Simulation summary

Crystal & Symmetry & Case & Method & Remark & Result & measured \\
\hline
MgWCl$_6$ & R$\bar{3}$ & - & DFT (PBEsol) & - & wavenumber of the lowest-lying optical phonon at the Brillouin zone centre (negative if imaginary) 99.65 1/cm & - \\
rhombohedral barium bismuth oxide & R$\bar{3}$ & biaxially strained by +2.25% in the (11$\bar{2}$0) plane & HSE06 hybrid DFT & doubtful: the cells may differ in a second way, such as a distortion that only some of them made, so their differences needn't come from the stated change & theoretical direct band gap 2.025 eV; ΔE vs. the undeformed cell 5.926 meV/atom & - \\
In$_4$PAs$_2$Sb & R3m & - & r²SCAN+D4 & - & mean atomic volume 29.1 Å³/atom & - \\
mercury selenogallate & P$\bar{4}$2m & - & DFT-LDA & - & theoretical bandgap energy 0.73 eV & HgGa2Se4 (defect chalcopyrite, I-4): band gap 1.95 eV (298 K) \\
Al$_3$NPAs & Imm2 & 2.5 GPa & DFT (PBEsol) & - & wavenumber of the lowest-lying optical phonon at the Brillouin zone centre (negative if imaginary) 91.34 1/cm; average κ$_L$ at room temperature 20.27 W/m-K; directionally averaged lattice thermal conductivity at room temperature without isotope scattering 20.27 W/m-K & - \\
platinum & - & - & DFT (PBEsol) & - & bulk modulus 290 GPa & bulk modulus 277 GPa (298 K) \\
Ni3C & R-3c & +2% biaxial strain in the (10-10) plane & PET-OMAD-S (machine-learned potential) & - & wavenumber of the lowest-lying optical phonon at the Brillouin zone centre (negative if imaginary) 131.1 1/cm & - \\
CoAsO4 & C2/m & +1.2% biaxial strain in the (100) plane & HSE06+D3(BJ) & - & mean atomic volume 10.2 Å³/atom & - \\
Sr$_4$Sb$_2$O & I4mm & - & r2SCAN meta-GGA & without LO-TO splitting & maximum zone-center phonon frequency (no LO-TO splitting) 296 1/cm & - \\
HgMg$_3$STe$_3$ & P3m1 & - & PBEsol+U & - & effective mass of electrons 0.09 m_e & - \\
NbAl2C2 & R-3m & - & DFT (PBEsol) & - & mean atomic volume 11.8 Å³/atom & - \\
AuIn$_2$Sn$_2$Sb & R$\bar{3}$m & - & HSE06 hybrid DFT & - & theoretical bandgap energy 0.00 eV & - \\
Pd3AgAuSn & Pm & - & AM05 & - & theoretical bandgap energy 0.00 eV & - \\
LaTaGe & P4/nmm & on the lattice of LaZrGe & HSE06 hybrid DFT & - & theoretical bandgap energy 0.00 eV & - \\
ZnSnPAs & I2$_1$2$_1$2$_1$ & - & r2SCAN meta-GGA & - & harmonic mean of the directional hole effective masses 0.138 m_e & - \\
ScYTl$_2$Te$_3$S & Pm & - & r2SCAN meta-GGA & doubtful & one-third of the trace of the high-frequency dielectric tensor 9.206; long-wavelength index of refraction (isotropic average) 3.034 & - \\
Ga$_9$NAs$_8$ & P31m & biaxially strained by +1.6% in the (10$\bar{1}$0) plane & PET-MAD-S 1.6+D3(BJ) (machine-learned potential) & - & mean atomic volume 21.4 Å³/atom & - \\
Hf3TiRh2 & P4mm & -0.75% biaxial strain in the (001) plane & SCAN & - & average DOS within approximately ±0.2 eV of the Fermi level 0.594 states/eV per atom; ΔE vs. the undeformed cell 1.075 meV/atom; mean biaxial stress (tension positive) -1.689 GPa & - \\
TiCo$_2$Al$_3$ & P4/mmm & - & PET-OMat-S (machine-learned potential) & - & second-order elastic constant C$_{44}$ 128.8 GPa; ν$_{VRH}$ 0.235; polycrystalline P-wave velocity 7.146 km s⁻¹; S-wave velocity of the polycrystalline material 4.205 km s⁻¹; θ$_D$ from the mean sound velocity 588.7 K & - \\
Ga4AlAs3Sb2 & R3m & -1.2% biaxial strain in the (10-10) plane & PET-OMAD-S+D3(BJ) (machine-learned potential) & - & wavenumber of the lowest-lying optical phonon at the Brillouin zone centre (negative if imaginary) 30.94 1/cm & - \\
CsScTe2 & Ama2 & - & DFT (PBEsol) & without LO-TO splitting & maximum zone-center phonon frequency (no LO-TO splitting) 315 1/cm & - \\
chalcopyrite copper aluminium disulphide & - & - & WC & - & mean atomic volume 18.2 Å³/atom & volume 18.38 Å³/atom (diffraction) \\
BaPdCuGa & R3m & biaxially strained by +3% in the (0001) plane & r²SCAN+SOC & - & mean atomic volume 24.4 Å³/atom & - \\
NbRuMo$_4$ & Cmmm & - & r2SCAN meta-GGA & - & λ$_e$-ph 0.791; 300 K electron mean free path 3.926 nm & - \\